K2SCl4 in No. 139 was studied in PBE0, where its computed energy gap equals 4.35 eV.
Within HSE06 hybrid DFT, intermetallic W2Co6Al3Cu in No. 107 is found to have a computed energy gap of 0.00 eV.
scandium titanium carbide (Sc2Ti4C3) in No. 12 was studied in DFT (PBEsol), where its computed energy gap equals 0.00 eV.
Within r2SCAN meta-GGA, InAl2P2Bi in No. 8 (lattice fixed to that of InAl2P2Sb) is found to have a computed energy gap of 0.91 eV.
Within DFT (PBEsol), ordered ZnS0.5Se0.25Te0.25 in No. 6 (+1.6% strain along [100], no Poisson relaxation) is found to have a computed energy gap of 0.81 eV.
ordered Ga2.5Al0.5As2N in No. 156 was studied in HSE06 hybrid DFT, where its computed energy gap equals 0.00 eV.
Within HSE12, strontium copper oxide (Sr2CuO3) in No. 71 ((001)-plane biaxial strain: +1.2%) is found to have a computed energy gap of 0.00 eV. As measured, unstrained Sr2CuO3 (single-chain cuprate, Immm) has a band gap of 1.5 eV.
Within HSE06 hybrid DFT, In2Al5As4P3 in No. 160 is found to have a computed energy gap of 1.43 eV.
scheelite CaWO4 was studied in DD-RSH-CAM, where its computed energy gap equals 7.32 eV.
Within r2SCAN meta-GGA, magnesium copper oxide (MgCuO2) in No. 67 (+3% strain along [010], no Poisson relaxation) is found to have a computed energy gap of 0.00 eV.
Within OFR2, Ga2AlBAs4 in No. 156 (remark: doubtful: the gap is so narrow that the bands may be crossed or inverted) is found to have a computed energy gap of 0.02 eV.
Within HISS, ordered Cd0.4Mg0.6S0.4Te0.6 in No. 160 ((0001)-plane biaxial strain: +1%) is found to have a computed energy gap of 1.87 eV.
Within r2SCAN meta-GGA, rubidium yttrium ruthenium hydride (RbYRuH6) in No. 216 (lattice fixed to that of KYRuH6) is found to have a computed energy gap of 2.48 eV.
barium zirconium oxide (BaZrO3) in No. 167 was studied in MS-PBEl, where its computed energy gap equals 3.54 eV. When BaZrO3 (Pm-3m) is measured, the optical gap is 4.76 eV (assuming an indirect gap, at an unstated temperature, from a Tauc plot of transmission, on a single crystal).
Within mBJ, Pb6Se3TeS2 in No. 12 is found to have a computed energy gap of 0.84 eV.
magnesium zirconium indium carbide (MgZr4InC2) in No. 187 was studied in HSE06 hybrid DFT, where its computed energy gap equals 0.00 eV.